* T2-MgAl2C2 (P-3m1): r2SCAN cell volume per atom 11 Å3/atom; vs expt.: volume = 11.49 Å³/atom (298 K, diffraction)
* YFe2SiC (Cmcm), no spin: r2SCAN cell volume per atom 13 Å3/atom